{"formula": "Sr₃AsN", "sg": "Imma", "xc": "r2SCAN+rVV10", "remark": "has imaginary modes", "most imaginary phonon frequency [cm-1]": -38, "highest phonon frequency [cm-1]": 438, "highest longitudinal phonon frequency at gamma [cm-1]": 427}
{"formula": "ZnPtO₃", "sg": "R3̄", "case": "electrons in the conduction band", "xc": "r2SCAN with spin–orbit coupling", "Seebeck coefficient at 900 K (doping 1e+18 per cm³) [μV/K]": -784, "Seebeck coefficient at 900 K (doping 1e+19 per cm³) [μV/K]": -586, "Seebeck coefficient at 900 K (doping 1e+20 per cm³) [μV/K]": -388, "Seebeck coefficient at 900 K (doping 1e+21 per cm³) [μV/K]": -191}
{"formula": "cubic Laves phase TiCr₂", "case": "at 300 K", "xc": "r2SCAN", "cubic forces at classical thermal displacements percent of harmonic": 7, "four phonon percent of heat carrying phonons scattering": 6, "tunnelling percent of conductivity": 0.00}
{"formula": "AgGa3As2Se2", "sg": "P-4m2", "xc": "HSE06 with spin–orbit coupling", "undoped Seebeck coefficient with scattering by density of states (600 K) [μV/K]": -734, "undoped Seebeck coefficient with scattering by density of states (900 K) [μV/K]": -478}
{"formula": "Zn₂MoO₄(SeO₃)", "sg": "P2₁", "xc": "r2SCAN", "remark": "without LO-TO splitting", "highest zone-center phonon [cm⁻¹]": 947}
{"formula": "Pb2O3", "sg": "P21/c", "xc": "r2SCAN", "static dielectric constant": 26.0, "expt.": "static permittivity = 15 (powder, 300 K, dielectric measurement)"}
{"formula": "MgGa2Te4", "sg": "P-42m", "xc": "r2SCAN+rVV10", "mean phonon frequency (Mg) [cm-1]": 239, "mean phonon frequency (Ga) [cm-1]": 157, "mean phonon frequency (Te) [cm-1]": 102}
{"formula": "SrCaFe(PO₄)₂", "sg": "P1̄", "xc": "r2SCAN+U and HSE06", "highest polar longitudinal frequency [cm-1]": 1160}
{"formula": "manganese(II) hexacyanoruthenate(II)", "sg": "P3̄1m", "xc": "r2SCAN", "rms displacement along one axis at 298 K (Mn) [Å]": 0.098, "rms displacement along one axis at 298 K (Ru) [Å]": 0.080, "rms displacement along one axis at 298 K (C) [Å]": 0.099, "rms displacement along one axis at 298 K (N) [Å]": 0.119}
{"formula": "AgBiZrS₄", "sg": "Imma", "xc": "r2SCAN with spin–orbit coupling", "remark": "The undoped crystal's own electrons and holes change the coefficient by 10 μV/K or more up to 10¹⁸ per cm³ at 900 K, and the second set's often at heavier doping and lower temperature too. Those values hang on the gap, and on giving electrons and holes the same relaxation time. r2SCAN usually makes a gap too narrow. HSE06 gives these bands a gap of 1.32 eV", "undoped Seebeck coefficient (600 K) [μV/K]": 34, "undoped Seebeck coefficient (900 K) [μV/K]": 20}
{"formula": "La₃Ta₂N₅Se₂", "sg": "I4/mmm", "xc": "r2SCAN", "volume [Å³ per atom]": 16.9}
{"formula": "fluorite-type radium difluoride", "xc": "HSE06", "electronic permittivity": 2.23, "refractive index": 1.49, "birefringence": 0.000, "reflectance below the gap": 0.039, "electronic polarisability [Å³ per formula unit]": 4.54}
{"formula": "CsIn7S9", "sg": "Pmmn", "case": "at 300 K", "xc": "r2SCAN+rVV10", "lattice thermal conductivity [W/(m K)]": 1.2, "isotopically pure lattice thermal conductivity [W/(m K)]": 1.2, "lattice thermal conductivity in 100 nm grains [W/(m K)]": 1.0, "lattice thermal diffusivity [mm²/s]": 0.80, "isochoric heat capacity [MJ/(m³ K)]": 1.49, "heat capacity weighted anharmonic linewidth percent of frequency": 2.9}
{"formula": "BaCa₂As₂", "sg": "P3̄m1", "case": "at 300 K", "xc": "r2SCAN+rVV10", "median free path (heat carriers) [nm]": 35, "median speed (heat carriers) [km/s]": 2.2, "median lifetime (heat carriers) [ps]": 14}
{"formula": "AgAlSiS4", "sg": "I-4", "xc": "r2SCAN", "largest Pockels coefficient [pm/V]": 2.84, "largest n3r [pm/V]": 31.2, "largest n3r over the permittivity along the field [pm/V]": 4.24}
{"formula": "dithallium carbonate", "sg": "C2/m", "xc": "r2SCAN+rVV10", "mean on site force constant (Tl) [N/m]": 50, "mean on site force constant (C) [N/m]": 818, "mean on site force constant (O) [N/m]": 343}